## SbBP2 in P3m1, on the lattice of AlBP2
PET-MAD-S 1.6 (machine-learned potential) results
remark: without LO-TO splitting
highest phonon wavenumber at q = 0 (without LO–TO splitting): 641 1/cm

## MoZrN2 in P4/mmm
GGA-PBE results
remark: without LO-TO splitting
highest phonon wavenumber at q = 0 (without LO–TO splitting): 490 1/cm

## Ca2ZrTiO6 in P4mm
rigid-ion Morse (force field) results
remark: doubtful: it relaxed to a cell whose proportions differ from the given one's by over 8%; without LO-TO splitting
highest phonon wavenumber at q = 0 (without LO–TO splitting): 1045 1/cm

## CaGaSiH in P3m1, on the lattice of CaGaGeH
PBE+D3 results
remark: without LO-TO splitting
highest phonon wavenumber at q = 0 (without LO–TO splitting): 1147 1/cm

## AlTaO4 in Pc, on the lattice of ScTaO4
LDA results
remark: without LO-TO splitting
highest phonon wavenumber at q = 0 (without LO–TO splitting): 751 1/cm

## GaSb in P63mc, on the lattice of InSb
GGA-PBE results
remark: without LO-TO splitting
highest phonon wavenumber at q = 0 (without LO–TO splitting): 166 1/cm
measured: GaSb (F-43m): highest zone-centre phonon = 226 cm⁻¹ (by Raman scattering, on a bulk sample)

## ZrTaN2 in P-6m2, -2.25% uniaxial strain along [11-20], other dimensions held
PET-MAD-S 1.6 (machine-learned potential) results
remark: without LO-TO splitting
highest phonon wavenumber at q = 0 (without LO–TO splitting): 712 1/cm

## L12-ordered Au3Cu, +1% uniaxial strain along [001]
r²SCAN results
remark: without LO-TO splitting
highest phonon wavenumber at q = 0 (without LO–TO splitting): 158 1/cm

## AuYTe2 in R3m
PET-OMat-S (machine-learned potential) results
remark: without LO-TO splitting
highest phonon wavenumber at q = 0 (without LO–TO splitting): 209 1/cm

## GaScInN3 in Imm2
PET-OMAD-S (machine-learned potential) results
remark: without LO-TO splitting
highest phonon wavenumber at q = 0 (without LO–TO splitting): 568 1/cm

## Pb4SSe2Te in Pmmm
GGA-PBEsol results
remark: without LO-TO splitting
highest phonon wavenumber at q = 0 (without LO–TO splitting): 176 1/cm

## WSi3O8 in Cmmm
GGA-PBE results
remark: without LO-TO splitting
highest phonon wavenumber at q = 0 (without LO–TO splitting): 860 1/cm